DFT results

Crystal	Symmetry	System	Method	Remark	Result	measured
monoclinic ordered Ba<sub>0.25</sub>Sr<sub>0.75</sub>ZrO<sub>3</sub>	Pm, #6	hole transport	HSE06 + SOC	-	Seebeck coefficient at 600 K (doping 1e+18 per cm³) 835 μV/K; Seebeck coefficient at 600 K (doping 1e+19 per cm³) 636 μV/K; Seebeck coefficient at 600 K (doping 1e+20 per cm³) 438 μV/K; Seebeck coefficient at 600 K (doping 1e+21 per cm³) 243 μV/K	-
ZnAlSbTe	R3m	holes	r2SCAN + SOC	-	highest power factor over relaxation time (300 K) 5.1 ×10¹⁰ W/(m K² s); highest power factor over relaxation time (600 K) 16 ×10¹⁰ W/(m K² s); highest power factor over relaxation time (900 K) 31 ×10¹⁰ W/(m K² s)	-
monoclinic NiFe<sub>2</sub>(PO<sub>4</sub>)<sub>2</sub>	P2<sub>1</sub>/c, #14	T = 600 K	r2SCAN+U	-	frequency below which heat is carried (50%) 68 cm-1; frequency below which heat is carried (90%) 168 cm-1	-
tetragonal ordered Sr<sub>0.5</sub>Ca<sub>0.5</sub>Te	P4/mmm, #123	-	r2SCAN+rVV10	-	mean phonon frequency (Sr) 117 cm-1; mean phonon frequency (Ca) 140 cm-1; mean phonon frequency (Te) 91 cm-1	-
triclinic Cu<sub>2</sub>C<sub>3</sub>S<sub>3</sub>	P-1, #2	-	r2SCAN + SOC	The undoped crystal's own electrons and holes change the coefficient by 10 μV/K or more up to 10²¹ per cm³ at 300 K, up to 10²¹ at 600 K and up to 10²¹ at 900 K, and the second set's often at heavier doping and lower temperature too. Those values, of which some even have their sign reversed, hang on the overlap, and on giving electrons and holes the same relaxation time. r2SCAN can close a real gap. HSE06 gives these bands no gap	undoped conductivity over relaxation time (300 K) 60 ×10¹⁸ per Ω m s; undoped conductivity over relaxation time (600 K) 61 ×10¹⁸ per Ω m s; undoped conductivity over relaxation time (900 K) 65 ×10¹⁸ per Ω m s	-
trigonal BaRuTeO<sub>6</sub>	P312, #149	T = 300 K	DFT-r2SCAN	-	frequency below which heat is carried (50%) 62 cm-1; frequency below which heat is carried (90%) 179 cm-1	-
rhombohedral CaY<sub>2</sub>SnO<sub>6</sub>	R3, #146	-	DFT-r2SCAN	-	strongest Raman line 602 cm-1; strongest Raman line percent of area 24; strongest Raman line efficiency 60 ×10⁻⁹ per cm per sr; total Raman efficiency 250 ×10⁻⁹ per cm per sr; mean electronic permittivity 3.76	-
orthorhombic Sc<sub>2</sub>TiO<sub>5</sub>	Cmc2<sub>1</sub>, #36	n-type carriers	r2SCAN + SOC	-	Seebeck coefficient at 900 K (doping 1e+18 per cm³) -815 μV/K; Seebeck coefficient at 900 K (doping 1e+19 per cm³) -616 μV/K; Seebeck coefficient at 900 K (doping 1e+20 per cm³) -418 μV/K; Seebeck coefficient at 900 K (doping 1e+21 per cm³) -218 μV/K	-
MgVO(AsO4)	P212121	-	DFT-r2SCAN	-	rms displacement at 298 K (Mg, a) 0.144 Å; rms displacement at 298 K (Mg, b) 0.119 Å; rms displacement at 298 K (Mg, c) 0.085 Å; rms displacement at 298 K (V, a) 0.070 Å; rms displacement at 298 K (V, b) 0.083 Å; rms displacement at 298 K (V, c) 0.072 Å	-
trigonal BaInAlF<sub>6</sub>	P3m1, #156	-	DFT-r2SCAN	-	nearest neighbours (Al–F) 1.81 Å; nearest neighbours (In–F) 2.68 Å; nearest neighbours (Ba–F) 2.77 Å	-
monoclinic Ca<sub>2</sub>GaGeN	P2<sub>1</sub>/m, #11	-	DFT-r2SCAN	-	rms displacement along one axis at 298 K (Ca) 0.094 Å; rms displacement along one axis at 298 K (Ga) 0.090 Å; rms displacement along one axis at 298 K (Ge) 0.095 Å; rms displacement along one axis at 298 K (N) 0.094 Å	-
HfS2	Fd-3m	-	DFT-r2SCAN	without LO-TO splitting	top optical phonon 335 cm-1	HfS2 (1T, P-3m1): highest zone-centre phonon 337.4 cm⁻¹ (single crystal, 300 K, Raman scattering)
D023 MnPd3	I4/mmm	-	DFT-r2SCAN	-	rms displacement along one axis at 298 K (Mn) 0.081 Å; rms displacement along one axis at 298 K (Pd) 0.075 Å	-
orthorhombic Ba<sub>2</sub>PtO<sub>3</sub>	Immm, #71	hole transport	HSE06 + SOC	-	Seebeck coefficient at 900 K (doping 1e+18 per cm³) 758 μV/K; Seebeck coefficient at 900 K (doping 1e+19 per cm³) 560 μV/K; Seebeck coefficient at 900 K (doping 1e+20 per cm³) 362 μV/K; Seebeck coefficient at 900 K (doping 1e+21 per cm³) 171 μV/K	-
ThGeTe	I4/mmm	-	r2SCAN+rVV10	-	volume 27.1 Å³/atom	-
triclinic ordered Ga<sub>1.5</sub>Al<sub>0.5</sub>O<sub>3</sub>	P-1, #2	hole transport	HSE06 + SOC	-	Seebeck coefficient at 600 K (doping 1e+18 per cm³) 794 μV/K; Seebeck coefficient at 600 K (doping 1e+19 per cm³) 596 μV/K; Seebeck coefficient at 600 K (doping 1e+20 per cm³) 397 μV/K; Seebeck coefficient at 600 K (doping 1e+21 per cm³) 198 μV/K	-